Calculated properties

crystal & space group & method & remark & energy of formation [eV/atom] & experiment \\
\hline
BaCaCdAs2 & Cmc21 & r2SCAN+D3(BJ)-ATM & - & -1.20 & - \\
CaPdP & Pmc2$_1$ & r2SCAN+SOC & - & -1.13 & - \\
Hf$_3$Sc$_3$Rh$_4$In$_6$ & Amm2 & r2SCAN & - & -0.71 & - \\
Y$_4$ScSiTe$_5$ & C2/m & r2SCAN & - & -1.50 & - \\
NbHfPb2O6 & Fm-3m & MACE-MPA-0 (machine-learned potential) & - & -2.38 & - \\
ZrNiIr & Imma & r2SCAN & - & -0.68 & - \\
Mg$_2$GeSe$_4$ & I$\bar{4}$2m & LAK & doubtful: it includes the strain energy of another functional's geometry & -0.92 & - \\
LaO$_3$ & Cmcm & PBEsol & - & -2.20 & - \\
ZrTi$_2$V$_6$Mn$_3$ & Immm & PBEsol & - & -0.11 & - \\
Cs2AgAuTe2 & P-6m2 & PBEsol & - & -0.65 & - \\
CsMgH3 & R-3m & revTPSS & doubtful: it includes the strain energy of another functional's geometry & -0.35 & - \\
BaIrSbO$_6$ & P312 & GAM & doubtful: it includes the strain energy of another functional's geometry & -1.36 & - \\
CoRu$_5$Ni$_6$Cu$_3$ & P31m & PET-OMat-S (machine-learned potential) & - & 0.08 & - \\
BaCaSnAs2 & Cmc21 & r2SCAN & - & -1.04 & - \\
TiGeO4 & C2/m & r2SCAN & - & -2.52 & - \\
K3ScF6 & C2/m & PET-MAD-S 1.6 (machine-learned potential) & - & -3.59 & - \\
Rb3O4F & I4/mmm & LDA & doubtful: it includes the strain energy of another functional's geometry & -1.42 & - \\
HfIrSn & F-43m & optB88-vdW & doubtful: it includes the strain energy of another functional's geometry & -0.65 & - \\
YNiAu & P21/c & rMS-RPBEl & doubtful: it includes the strain energy of another functional's geometry & -0.64 & - \\
TaVSe$_5$ & Pmn2$_1$ & rev-vdW-DF2 & - & -0.35 & - \\
La$_2$SnO & P4/nmm & SOGGA & doubtful: it includes the strain energy of another functional's geometry & -1.91 & - \\
ZrPd$_4$Al$_3$ & R$\bar{3}$m & rev-vdW-DF2 & doubtful: it includes the strain energy of another functional's geometry & -0.81 & - \\
MgHgTe2 & P3m1 & r2SCAN & - & -0.61 & - \\
Ag$_5$AuSn$_4$Sb$_4$ & P$\bar{1}$ & PBEsol & - & 0.01 & - \\
Ba$_3$Hf$_2$ZrP$_6$ & C2/m & HSE06 & - & -1.29 & - \\
Sr2CaPt7Al2 & R-3m & PBEsol & - & -0.94 & - \\
Cs$_4$BeAsP & R3m & vdW-DF3-opt1 & - & -0.48 & - \\
La$_3$NbO$_7$ & Cmcm & r2SCAN & - & -3.65 & - \\
Ag2HgSiSe4 & Pmn21 & r2SCAN & doubtful: it includes the strain energy of another functional's geometry & -0.31 & - \\
SrPtPdO$_6$ & P312 & mBEEF & doubtful: it includes the strain energy of another functional's geometry & -1.17 & - \\
TiCoGa2 & Cmcm & PBEsol & - & -0.44 & - \\
MoCoSr2O6 & I4/m & r2SCAN+rVV10 & doubtful: it includes the strain energy of another functional's geometry & -2.62 & formation enthalpy -2423 kJ/mol (powder, 298.15 K, drop solution calorimetry) \\